orthorhombic Hf₆NbCr₂In₃ [Cmmm] | HSEsol | average volume per atom: 19.2 Å³ per atom
trigonal Sc₃HfSn₂C₂ [P3m1] | PBEsol (remark: without LO-TO splitting) | highest optical phonon frequency at Γ: 547 cm⁻¹
CsRbI2 [P4/mmm] | LDA | formation enthalpy: -1.98 eV per atom
monoclinic K₂YBiS₄ [P2/m] | r2SCAN+D3(BJ) (remark: without LO-TO splitting) | highest optical phonon frequency at Γ: 272 cm⁻¹
SnSi2Ge3 [Cm] | rVV10 | formation enthalpy: 0.07 eV per atom
tetragonal LiAlSiSe₄ [I4̄] | HSE06 | theoretical VBM–CBM gap: 3.68 eV
tetragonal FrInO₂ [I4̄2d], -1% uniaxial strain along [100] | r2SCAN | lowest ω_opt(Γ) (< 0 if imaginary): 57.05 cm⁻¹ | relative permittivity εr (electronic contribution, averaged over directions): 3.717 | orientationally averaged refractive index in the long-wavelength limit: 1.928
hexagonal CsMgBr₃ [P6₃/mmc] | PBEsol | average volume per atom: 31.9 Å³ per atom
Sr2Ca2SbBiO [I4mm], +1% uniaxial strain along [001] | PBEsol (remark: doubtful) | relative permittivity εr (electronic contribution, averaged over directions): 9.568 | orientationally averaged refractive index in the long-wavelength limit: 3.093
rhombohedral CsTl₂InCl₆ [R3] | PET-OMat-S (machine-learned potential) | G_VRH: 3.74 GPa | E_Hill: 10.30 GPa | elastic stiffness coefficient c11: 21.10 GPa | elastic stiffness coefficient c12: 15.67 GPa | elastic stiffness coefficient c13: 10.52 GPa | elastic stiffness coefficient c33: 15.11 GPa
hexagonal Cd₂LaZn₃ [P6/mmm], on the lattice of Mg2LaZn3 | r2SCAN | product of resistivity and electron mean free path along the c direction: 15.51 10⁻¹⁶ Ω m²
tetragonal W₄Nb₇Mo [I4/mmm], on the lattice of Ta4Nb7Mo | r2SCAN | lowest ω_opt(Γ) (< 0 if imaginary): 59.03 cm⁻¹
tetragonal ordered GeS₀.₅Se₀.₅ [I4₁/amd] | BEEF-vdW | lowest ω_opt(Γ) (< 0 if imaginary): -137.3 cm⁻¹
tetragonal NbRu₂Pt [P4/mmm], +2.25% shear strain between [100] and [001] | MS-PBEl | D(E) averaged from about 0.2 eV below to about 0.2 eV above EF: 0.680 states/eV per atom | average Fermi velocity: 4.837 10⁵ m/s | strain-induced change in total energy: 5.380 meV per atom | shear stress component: 5.256 GPa
Ta2Mo2C3 [R3m] | PBEsol | average volume per atom: 11.5 Å³ per atom
tetragonal Sc₂AlN₃ [I4/mmm], +2% biaxial strain in the (001) plane | r2SCAN | strain-induced change in total energy: 9.911 meV per atom | ⟨σ∥⟩ (tension positive): 7.449 GPa
MgLi2SnTe4 [I-4] | WC | average volume per atom: 32.8 Å³ per atom
orthorhombic Sr₂CoO₃ [Immm] | r2SCAN (remark: without LO-TO splitting) | highest optical phonon frequency at Γ: 539 cm⁻¹
TlSe-type In₀.₅Ga₀.₅Se | PBEsol | formation enthalpy: -0.47 eV per atom
orthorhombic GaTaO₄ [Cmmm], +2% uniaxial strain along [100] | WC | theoretical VBM–CBM gap: 1.90 eV; vs experiment: unstrained GaTaO4 (P2/c): band gap = 4.61 eV (powder, diffuse reflectance)
monoclinic Ba₄SiGeS₄Se₄ [Pm] | PBEsol | directionally averaged hole effective mass (harmonic mean): 0.639 m_e | G_VRH: 17.25 GPa | E_Hill: 43.96 GPa | maximum phonon frequency at Γ (simulation cell): 511.9 cm⁻¹ | formation energy referenced to the P21/m phases of Ba₂SiS₂Se₂ and Ba₂GeS₂Se₂: 0.566 meV per atom | Poisson's ratio (Hill): 0.274
ScZrSi2P2 [P4mm], on the lattice of ScZrSi2As2 | r2SCAN (remark: without LO-TO splitting) | highest optical phonon frequency at Γ: 307 cm⁻¹
PdSe [P42/mmc], at 3 GPa | HSE06 | average volume per atom: 21.1 Å³ per atom; vs experiment: PdSe (P42/mbc) at ambient pressure: volume = 19.50 Å³/atom (153 K, diffraction)
rhombohedral ordered GaSe₀.₅S₀.₅ [R3m], +1% uniaxial strain along [1-100], other dimensions held | r2SCAN+D3(BJ) | strain-induced change in total energy: 0.803 meV per atom | uniaxial stress σ (positive in tension): 1.111 GPa
RuPt [R-3m] | vdW-DF3-opt1 | average volume per atom: 14.4 Å³ per atom
HfTiCSb [P63mc] | PBEsol (remark: without LO-TO splitting) | highest optical phonon frequency at Γ: 590 cm⁻¹
tetragonal ordered TiCd₀.₇₅Hg₀.₂₅ [I4/mmm] | r2SCAN | formation enthalpy: -0.08 eV per atom
orthorhombic VCrB₂ [Amm2], at 5 GPa | PBEsol | average volume per atom: 8.3 Å³ per atom
zinc-blende BeS [F4̄3m], -1.5% biaxial strain in the (111) plane, other dimensions held | DD-RSH-CAM | theoretical minimum direct band gap: 7.201 eV
monoclinic Al₃NPAs [Cm] | MS-B86bl | theoretical VBM–CBM gap: 0.31 eV
tetragonal In₂GaAlAs₄ [P4̄m2], on the lattice of In2GaAlSb4 | r2SCAN | mean distance to the closest neighbouring atom: 2.719 Å | mean As-site bond distance (CN = 4): 2.753 Å
Mg2Cd3S3Se2 [R3m] | PBEsol | lowest ω_opt(Γ) (< 0 if imaginary): 26.68 cm⁻¹